Simulation summary

Q: What does BEEF-vdW give for monoclinic CaSi2O5?
A: The C33 is 342 GPa, the C44 is 29.4 GPa and the C66 is 87.4 GPa.

Q: What does LAK give for orthorhombic dinickel silicide?
A: The formation energy from the elements is -0.40 eV/atom.
When Ni2Si (Pnma) is measured, the formation enthalpy is -34.1 kcal/mol (orthorhombic, 298 K).

Task: estimate the LAK result for hexagonal germanium oxide.
Answer: calculated Eg^dir 4.15 eV
In the lab, it shows a band gap of 6.6 eV (hexagonal, quartz type).

Task: estimate the BEEF-vdW result for HoAu2 (I4/mmm, tetragonal).
Answer: a 3.755 Å and lattice constant c 9.137 Å
In the lab, it shows a = 3.677, c = 8.94 Å (diffraction).

Task: estimate the r²SCAN result for trititanic acid (C2/m, monoclinic).
Answer: formation energy from the elements -2.68 eV/atom

Q: What does HSEsol give for cubic double perovskite barium magnesium tungstate (remark: without LO-TO splitting)?
A: The highest phonon wavenumber at q = 0 (without LO–TO splitting) is 850 cm-1.
Experimentally, it has a highest zone-centre phonon of 812 cm⁻¹ (powder, Raman).

Q: What does vdW-DF3-opt2 give for Re4Si7 (Cm, monoclinic)?
A: The formation energy from the elements is -0.39 eV/atom.

Task: estimate the vdW-DF3-opt2 result for HgF2 (Fm-3m).
Answer: a 5.578 Å
Experiment gives it a = 5.54 Å (fluorite type).

Task: estimate the B3LYP result for Ba(IO3)2·H2O (C2/c, monoclinic).
Answer: a 13.707 Å, b-axis length 8.312 Å, lattice constant c 9.051 Å and unit-cell angle β 131.26 °
In the lab, it shows b = 7.981 Å (single crystal, 295 K, single-crystal X-ray diffraction, on the paper's own axes).

Q: What does r2SCAN0 give for AlB2-type MnB2 (P6/mmm)?
A: The T_Debye is 876 K.
In the lab, MnB2 (P6/mmm) shows a Debye temperature of 630 K (calorimetric, low temperature, acoustic modes only convention, low-temperature heat capacity).

Q: What does r²SCAN give for Hg3AsS4Br (P63mc)?
A: The a is 7.505 Å and the lattice constant c is 9.626 Å.
As measured, it has a = 7.43, c = 9.364 Å (hexagonal).

Task: estimate the r2SCAN+rVV10 result for orthorhombic Ag8SiS6 (remark: it relaxed far from the starting structure).
Answer: cohesion energy 3.53 eV/atom

Q: What does r²SCAN give for LiBaB9O15 (R-3c)?
A: The a is 11.019 Å and the lattice constant c is 17.066 Å.
In experiments on it, a = 10.982, c = 17.067 Å (diffraction).

Task: estimate the HSE06+D3 result for chromium tetraphosphide (C2/c, monoclinic).
Answer: calculated Eg^dir 1.18 eV

Task: estimate the RPBE result for calcium pyrotantalate (C2, monoclinic).
Answer: calculated bandgap energy 3.33 eV

Task: estimate the PBE0 result for HgCdSBr (Cmmm, orthorhombic).
Answer: volume per atom 28.4 A^3/atom